We ran WC on 2H-CuScO2 [P63/mmc] and found that its theoretical band gap is 2.3 eV. Experimentally, CuScO2 (phase not stated) has an optical gap of 3.3 eV. When TaPb2CGe2 [P3m1] (at 0.5 GPa) is calculated with PBEsol, the theoretical band gap is 0.0 eV. We ran GFN1-xTB (tight binding) on 4H-SiC [P63mc] (+1.5% biaxial strain in the (0001) plane) and found that its theoretical band gap is 2.4 eV. When unstrained SiC (4H, P63mc) is measured, the band gap is 3.2 eV (298 K). We ran HSE06@PBE on SnSi7C8 [P3m1, No. 156] and found that its theoretical band gap is 1.5 eV. When InBN2 [P3m1] is calculated with GW (G₀W₀@PBEsol), the theoretical band gap is 0.8 eV. When GdScO3 [P3m1, No. 156] is calculated with HSEsol, the theoretical band gap is 5.1 eV. We ran SCAN on Cu2InGaO4 [P-3m1, No. 164] and found that its theoretical band gap is 0.7 eV. When Zr3SiO8 [P4/mmm, No. 123] (under 4.5 GPa) is calculated with B3LYP+D3(BJ), the theoretical band gap is 2.6 eV. We ran PBEsol on LiNbO3 [P4mm] (+2.25% shear strain between [001] and [110]) and found that its theoretical band gap is 1.8 eV. Experimentally, unstrained LiNbO3 (R3c) has an optical gap of 3.85 eV (optical absorption). We ran BLYP on LuYSc2O6 [R32, No. 155] and found that its theoretical band gap is 3.6 eV. When Al2NBr [P-6m2, No. 187] is calculated with r2SCAN+rVV10, the theoretical band gap is 0.0 eV. We ran PBE on CdZnS2 [R3m, No. 160] (-2.4% [0001] uniaxial strain) and found that its theoretical band gap is 1.4 eV. When Cs2LiLaCl6 [P4/mmm] (-3% biaxial strain in the (001) plane, other dimensions held) is calculated with r2SCAN0, the theoretical band gap is 5.9 eV. When ScGe2SbTe5 [P3m1, No. 156] is calculated with HSE06, the theoretical band gap is 0.6 eV. When K2TaNbO6 [Amm2, No. 38] is calculated with GW (G₀W₀@PBE), the theoretical band gap is 3.0 eV. In experiments on KTa0.5Nb0.5O3 (alloy), the band gap is 3.6 eV. When IrPt [P4/mmm] is calculated with PBEsol, the theoretical band gap is 0.0 eV.